Crystal; Space group; Case; measured; Method; Result
3C-SiC; F-43m; -; "Poisson's ratio 0.2 (chemical vapour deposited), Vickers hardness 2500 kgf/mm², or 24.52 GPa (β, pressureless-sintered dense commercial ceramic), longitudinal speed of sound 11.2 km/s (cubic), Debye temperature 1200 K (3C); SiC (phase not stated): transverse speed of sound 7.27 km/s"; DFT (PBE); "Poisson's ratio (Hill average) 0.158; Vickers hardness (empirical estimate) 28.66 GPa; longitudinal speed of sound in a polycrystal 12.22 km/s; transverse speed of sound in a polycrystal 7.787 km/s; elastic Debye temperature 1159 K"
PbSrHf2O6; Fm-3m; -; -; DFT-LDA; "Poisson's ratio (Hill average) 0.271; longitudinal speed of sound in a polycrystal 5.979 km/s; transverse speed of sound in a polycrystal 3.349 km/s; elastic Debye temperature 466.1 K"
Ca2RuH6; Fm-3m; -; -; DFT (PBE); "Poisson's ratio (Hill average) 0.210; longitudinal speed of sound in a polycrystal 5.824 km/s; transverse speed of sound in a polycrystal 3.527 km/s; elastic Debye temperature 530.9 K"
CsCl-type IrAl; -; -; -; PW91; "Poisson's ratio (Hill average) 0.323; longitudinal speed of sound in a polycrystal 5.194 km/s; transverse speed of sound in a polycrystal 2.654 km/s; elastic Debye temperature 369.3 K"
half-Heusler ScNiBi; -; -; -; WC; "Poisson's ratio (Hill average) 0.253; longitudinal speed of sound in a polycrystal 4.534 km/s; transverse speed of sound in a polycrystal 2.608 km/s; elastic Debye temperature 320.0 K"
rock-salt TiC; Fm-3m; -; Poisson's ratio 0.19 (face centered cubic), longitudinal speed of sound 10.12 km/s (ceramic, ultrasonic pulse-echo), transverse speed of sound 6.1 km/s (ceramic, 96% dense, pulse-echo ultrasonic), Debye temperature 845 K (calorimetric); DFT (PBE); "Poisson's ratio (Hill average) 0.213; longitudinal speed of sound in a polycrystal 10.06 km/s; transverse speed of sound in a polycrystal 6.077 km/s; elastic Debye temperature 922.8 K"
diamond cubic Sn; -; -; "Debye temperature 210 K (gray); Sn (I41/amd): Poisson's ratio 0.33 (293 K, annealed), longitudinal speed of sound 3.32 km/s (293 K, isotropic solid), transverse speed of sound 1.67 km/s (298 K); Sn (body-centred tetragonal, I41/amd): Knoop hardness 7 kgf/mm², or 0.069 GPa"; LAK; "Poisson's ratio (Hill average) 0.227; Vickers hardness (empirical estimate) 3.590 GPa; longitudinal speed of sound in a polycrystal 3.605 km/s; transverse speed of sound in a polycrystal 2.142 km/s; elastic Debye temperature 210.0 K"
Ru3Sb; Pm-3m; on the lattice of Ni3Sb; -; DFT (PBEsol); "Poisson's ratio (Hill average) 0.378; longitudinal speed of sound in a polycrystal 7.333 km/s; transverse speed of sound in a polycrystal 3.250 km/s; elastic Debye temperature 470.9 K"
In3Te4; Fd-3m; -; -; DFT (PBEsol); Poisson's ratio (Hill average) 0.429
MgCdGa4O8; F-43m; -; -; DFT (PBEsol); "Poisson's ratio (Hill average) 0.335; longitudinal speed of sound in a polycrystal 6.660 km/s; transverse speed of sound in a polycrystal 3.319 km/s; elastic Debye temperature 498.4 K"
cubic perovskite YAlO3; Pm-3m; -; "YAlO3 (Pnma): longitudinal speed of sound 8.13 km/s (at room temperature, from the elastic moduli and density); YAlO3 (perovskite structure, Pnma): transverse speed of sound 4.57 km/s (polycrystal)"; DFT (PBEsol); "Poisson's ratio (Hill average) 0.222; longitudinal speed of sound in a polycrystal 8.679 km/s; transverse speed of sound in a polycrystal 5.191 km/s; elastic Debye temperature 795.1 K; hole mass (harmonic mean over directions) 0.725 m_e"
B1 YSb; -; -; -; RPBE; "Poisson's ratio (Hill average) 0.252; longitudinal speed of sound in a polycrystal 4.213 km/s; transverse speed of sound in a polycrystal 2.424 km/s; elastic Debye temperature 256.2 K"
cubic perovskite RbSnI3; -; -; -; RPBE; "Poisson's ratio (Hill average) 0.296; longitudinal speed of sound in a polycrystal 2.428 km/s; transverse speed of sound in a polycrystal 1.306 km/s; elastic Debye temperature 115.7 K"
LiPt7; Fm-3m; -; -; DFT-LDA; "Poisson's ratio (Hill average) 0.335; longitudinal speed of sound in a polycrystal 4.513 km/s; transverse speed of sound in a polycrystal 2.247 km/s; elastic Debye temperature 309.4 K"
LaSn3; Pm-3m; on the lattice of LaPb3; unstrained LaSn3 (Pm-3m): Debye temperature 205 K (calorimetric, experimental value quoted from Bucher et al.); DFT (PBE); "Poisson's ratio (Hill average) 0.280; longitudinal speed of sound in a polycrystal 2.947 km/s; transverse speed of sound in a polycrystal 1.630 km/s; elastic Debye temperature 172.4 K"
CeSn3; Pm-3m; -; -; r2SCAN meta-GGA; "Poisson's ratio (Hill average) 0.283; longitudinal speed of sound in a polycrystal 3.777 km/s; transverse speed of sound in a polycrystal 2.078 km/s; elastic Debye temperature 233.3 K"